Task: estimate the MACE-MPA-0 (machine-learned potential) result for Ge2SiN4 (P21/m).
Answer: formation energy -0.46 eV per atom

Q: What does PBE+D3 give for β-Si3N4 (P63/m) (started as P63/m) (remark: doubtful: it includes the strain energy of another functional's geometry)?
A: The formation energy is -1.23 eV per atom.
Measurements on it find a formation enthalpy of -828 kJ/mol (powder, 298.15 K, fluorine combustion calorimetry).

Q: What does PBE+U give for MoV6Ba4O16 (Fmm2)?
A: The formation energy is -2.65 eV per atom.

Task: estimate the DFT-PBEsol result for Mg4Ba (I4/mmm).
Answer: formation energy 0.02 eV per atom

Q: What does DFT-PBE give for Ta3SbO10 (Pm)?
A: The formation energy is -2.44 eV per atom.

Task: estimate the rSCAN result for SiGe (R3m) (remark: doubtful: it includes the strain energy of another functional's geometry).
Answer: formation energy 0.02 eV per atom

Q: What does rev-vdW-DF2 give for Ge2BiSbSe5 (R3m)?
A: The formation energy is -0.27 eV per atom.

Task: estimate the MACE-MPA-0 (machine-learned potential) result for V6PN2 (P-31m).
Answer: formation energy -0.73 eV per atom

Q: What does DFT-PBE give for Zr3Mg2Ba3Sb10 (Amm2)?
A: The formation energy is -0.46 eV per atom.

Task: estimate the SevenNet-l3i5+D3(BJ) (machine-learned potential) result for HfTiCl8 (P2).
Answer: formation energy -1.81 eV per atom

Q: What does DFT-r2SCAN give for B1-MoN (Fm-3m) (remark: doubtful: it includes the strain energy of another functional's geometry)?
A: The formation energy is -0.08 eV per atom.
Experiment gives MoN (phase not stated) a formation enthalpy of -17 kcal/mol.

Task: estimate the MACE-MPA-0+D3(BJ) (machine-learned potential) result for BiBa6Na2AsO12 (R-3).
Answer: formation energy -2.36 eV per atom